DFT-PBE predicts that monoclinic PdP2 in C2/c (remark: without LO-TO splitting) has a top zone-centre optical mode of 443 cm^-1. DFT (r2SCAN) predicts that δ-NbN (remark: without LO-TO splitting) has a top zone-centre optical mode of 352 cm^-1. DFT (r2SCAN) gives MoSi2-type Au2Al in I4/mmm (at 16 GPa) (remark: without LO-TO splitting) a top zone-centre optical mode of 250 cm^-1. SevenNet-l3i5 (machine-learned potential) gives Ca3Zr2O7 in I4/mmm (remark: without LO-TO splitting) a top zone-centre optical mode of 732 cm^-1. GFN1-xTB (tight binding) gives SiSn in Imm2 (remark: without LO-TO splitting) a top zone-centre optical mode of 452 cm^-1. MACE-MPA-0 (machine-learned potential) gives orthorhombic TaW in Cmmm (uniaxial strain ∥ [010]: -4.5%, transverse dimensions constant) (remark: without LO-TO splitting) a top zone-centre optical mode of 219 cm^-1. GFN1-xTB (tight binding) gives tetragonal GeSi5 in I-4m2 (-0.5% (110) biaxial strain) (remark: without LO-TO splitting) a top zone-centre optical mode of 445 cm^-1. SevenNet-0 (machine-learned potential) predicts that cubic NiGeAs in F-43m (remark: without LO-TO splitting) has a top zone-centre optical mode of 169 cm^-1. PET-MAD-S 1.6 (machine-learned potential) gives AuGaPAs in R3m (remark: without LO-TO splitting) a top zone-centre optical mode of 341 cm^-1. vdW-DF-cx gives cubic LiCdBi in F-43m (remark: without LO-TO splitting) a top zone-centre optical mode of 190 cm^-1. PET-OMat-S+D3(BJ) (machine-learned potential) gives trigonal GaAlNP in P3m1 (-1% (0001) biaxial strain) (remark: without LO-TO splitting) a top zone-centre optical mode of 686 cm^-1. CHGNet 0.3.0 (machine-learned potential) predicts that 2H-CuAlO2 in P6_3/mmc (-4.5% [0001] uniaxial strain) (remark: without LO-TO splitting) has a top zone-centre optical mode of 814 cm^-1. In experiments on unstrained CuAlO2 (delafossite, R-3m), the highest zone-centre phonon is 767 cm⁻¹ (powder, Raman spectroscopy). SevenNet-l3i5 (machine-learned potential) gives monoclinic GeSiO2S2 in C2 (remark: without LO-TO splitting) a top zone-centre optical mode of 992 cm^-1. SevenNet-l3i5 (machine-learned potential) gives trigonal NiAuCu2Sn4 in P3m1 (remark: without LO-TO splitting) a top zone-centre optical mode of 202 cm^-1. Tersoff (force field) predicts that Si5Ge3 in P-43m (remark: without LO-TO splitting) has a top zone-centre optical mode of 497 cm^-1. DFT-PBEsol gives monoclinic Y6InAlN8 in C2/m (remark: without LO-TO splitting) a top zone-centre optical mode of 602 cm^-1. DFT (r2SCAN) gives orthorhombic ScIn2AlN4 in Cmmm (remark: without LO-TO splitting) a top zone-centre optical mode of 668 cm^-1. PBE+D3(BJ) gives monoclinic AlCl3 in C2/m (-2.4% (001) biaxial strain) (remark: without LO-TO splitting) a top zone-centre optical mode of 459 cm^-1. GFN1-xTB (tight binding) gives In2GaN3 in P-3m1 (+0.75% biaxial strain in the (10-10) plane) (remark: without LO-TO splitting) a top zone-centre optical mode of 347 cm^-1. DFT-PBE predicts that WC-type TaAs (+3% (0001) biaxial strain) (remark: without LO-TO splitting) has a top zone-centre optical mode of 235 cm^-1. Experiment gives unstrained TaAs (non-centrosymmetric body-centred tetragonal, I41md) a highest zone-centre phonon of 260.9 cm⁻¹ (single crystal, 300 K, polarized Raman scattering). DFT (r2SCAN) gives tetragonal NaAlSi in P4/nmm (+2.25% (001) biaxial strain) (remark: without LO-TO splitting) a top zone-centre optical mode of 395 cm^-1. PET-OMat-S (machine-learned potential) predicts that dhcp Pd (+3% (0001) biaxial strain) (remark: without LO-TO splitting) has a top zone-centre optical mode of 208 cm^-1. MEAM (force field) gives L10 FePd in P4/mmm (at 10 GPa) (remark: without LO-TO splitting) a top zone-centre optical mode of 193 cm^-1. MACE-MPA-0 (machine-learned potential) predicts that trigonal TaSiC2 in P3m1 (remark: without LO-TO splitting) has a top zone-centre optical mode of 723 cm^-1. PET-OMAD-S (machine-learned potential) predicts that tetragonal K2CdSiSe4 in I-4 (uniaxial strain ∥ [110]: +1.5%, transverse dimensions constant) (remark: without LO-TO splitting) has a top zone-centre optical mode of 403 cm^-1. DFT-PBEsol gives SiGe in R-3m (+0.5% biaxial strain in the (0001) plane) (remark: without LO-TO splitting) a top zone-centre optical mode of 467 cm^-1. Experimentally, Si0.5Ge0.5 (diamond-type random alloy, Fd-3m) has a highest zone-centre phonon of 490 cm⁻¹ (film, 300 K, Raman scattering). PET-MAD-S 1.6 (machine-learned potential) gives Ba2SbI in P4/mmm (remark: without LO-TO splitting) a top zone-centre optical mode of 116 cm^-1. MACE-MPA-0 (machine-learned potential) predicts that cubic CrRh3 in Pm-3m (remark: without LO-TO splitting) has a top zone-centre optical mode of 204 cm^-1. DFT-PBE predicts that high-temperature clinoenstatite (MgSiO3) in C2/c (+1% [100] uniaxial strain) (remark: without LO-TO splitting) has a top zone-centre optical mode of 1030 cm^-1. Experimentally, unstrained MgSiO3 (R-3) has a highest zone-centre phonon of 802 cm⁻¹ (powder, 293 K, Raman spectroscopy). PET-OMat-S (machine-learned potential) gives trigonal CdZnSSe in P3m1 ((0001)-plane biaxial strain: -2.25%, cell clamped out of plane) (remark: without LO-TO splitting) a top zone-centre optical mode of 274 cm^-1. MACE-MPA-0 (machine-learned potential) gives InAl3O6 in R3 (remark: without LO-TO splitting) a top zone-centre optical mode of 692 cm^-1. DFT (r2SCAN) gives cubic Pt3Hg in Pm-3m (+0.8% (111) biaxial strain) (remark: without LO-TO splitting) a top zone-centre optical mode of 169 cm^-1.